First-principles data

| Compound | Symmetry | Method | Result | experiment |
|---|---|---|---|---|
| BiDyBa2O6 | Fm-3m | r²SCAN | formation energy -2.7 eV per atom | - |
| chalcopyrite AgInSe2 | I-42d | HSE06+D3 | computed smallest direct gap 1.00 eV; mass per unit volume 5.87 g cm⁻³ | band gap = 1.24 eV (chalcopyrite), density = 5.81 g/cm³ (chalcopyrite, X-ray) |
| SnPdF8 | Imm2 | r2SCAN+rVV10 | mass per unit volume 5.00 g cm⁻³; energy above the convex hull of competing phases 37 meV per atom; atomisation energy per atom 3.50 eV per atom | - |
| AcBi2O4Cl | P4/mmm | r2SCAN+rVV10 | formation energy -2.2 eV per atom | - |
| Ga2Ni2VTi | P63/mmc | r²SCAN | net magnetization 0.0 Bohr magnetons per atom | - |
| CuInAs2S6 | P31c | HSE | computed bandgap 1.9 eV | - |
| FeLaGe3 | I4mm | r²SCAN | average volume per atom 19 Å³ per atom | volume = 19.01 Å³/atom (295 K, diffraction) |
| ZrPbF6 | Pmma | HSE | computed smallest direct gap 5.84 eV | - |
| RuP4 | P21/c | r²SCAN | mass per unit volume 4.75 g cm⁻³; energy above the convex hull of competing phases 7 meV per atom; atomisation energy per atom 4.49 eV per atom | RuP4 (r (CdP4 type), P21/c): density = 4.86 g/cm³ (298 K, X-ray density) |
| cubic Ag2O | Pn-3m | r2SCAN+rVV10 | mass per unit volume 7.28 g cm⁻³; atomisation energy per atom 3.19 eV per atom | density = 7200 kg/m³, cohesive energy = 849.32 kJ/mol, or 2.9342 eV per atom (enthalpy of atomisation at 298.15 K) |
| Th4Sb3 | I-43d | r2SCAN+rVV10 | net magnetization 0.3 Bohr magnetons per atom | - |
| ThCr2Si2-type TlCo2Se2 | I4/mmm | HSE | computed bandgap 0.0 eV | - |